Calculated properties

gamma-CsPbI3 by DFT-r2SCAN => frequency of the lowest Γ-point optical mode (negative values denote imaginary frequencies) 16.64 1/cm
ordered MoGe0.5Sn0.5 (space group R-3m) by DFT-r2SCAN (remark: without LO-TO splitting) => highest Γ-point phonon frequency 337 1/cm
cubic SrNiO3 by LAK (remark: doubtful) => magnetization M 0.2 μ_B/atom
Ba2TiNbO6 (space group Fm-3m), at 2 GPa by PBEsol+DMFT => theoretical band-gap energy 0.0 eV
Na2ZrF6 (space group P-62m) by r2SCAN+D3(BJ)-ATM => formation enthalpy -3.7 eV per atom
NiRuAl2 (space group I-4m2) by r2SCAN+rVV10 => formation enthalpy -0.5 eV per atom
V7Cr (space group P-4m2) by r2SCAN+rVV10 => theoretical band-gap energy 0.0 eV
Zn3SnS2Se2 (space group Cmmm) by PET-MAD-S 1.6 (machine-learned potential) => formation enthalpy -0.5 eV per atom
AgInSb (space group Fmmm) by DFT-PBEsol => formation enthalpy 0.0 eV per atom
TiPtAu2 (space group P4/mmm) by DFT-PBEsol (remark: doubtful: two programs disagree under PBEsol) => DOS within ~0.2 eV of E_F 1.307 states/eV per atom, maximum site-projected spin moment 0.972 Bohr magnetons, in-plane Drude plasma frequency 4.049 eV, unscreened plasma frequency along c 3.121 eV, orientation-averaged ρλ product 11.24 10⁻¹⁶ Ω m², basal-plane ρλ 10.19 10⁻¹⁶ Ω m²
AlB4N5 (space group I-4m2), P = 2.5 GPa by r2SCAN50 => theoretical band-gap energy 7.6 eV
CaRhSiN (space group P4/nmm) by DFT (LDA) => DOS within ~0.2 eV of E_F 0.162 states/eV per atom
YHfPdCu (space group F-43m) by SevenNet-0 (machine-learned potential) => frequency of the lowest Γ-point optical mode (negative values denote imaginary frequencies) 61.64 1/cm
CO2 (space group P4_2/mnm) by HSE06+D3 (remark: doubtful: two programs disagree under rVV10) => mean atomic volume 15 Å³ per atom; vs lab value: CO2 (Pa-3): volume = 14.82 Å³/atom (150 K, diffraction)
GaAl3P3Sb (space group Cm), -2% [010] uniaxial strain by PET-OMat-S (machine-learned potential) => frequency of the lowest Γ-point optical mode (negative values denote imaginary frequencies) 58.85 1/cm
moganite (SiO2), ε_biax = -1.5% in the (100) plane by DFT-r2SCAN (remark: without LO-TO splitting) => highest Γ-point phonon frequency 1196 1/cm; vs lab value: unstrained SiO2 (rutile (stishovite), P42/mnm): highest zone-centre phonon = 967 cm⁻¹ (Raman scattering)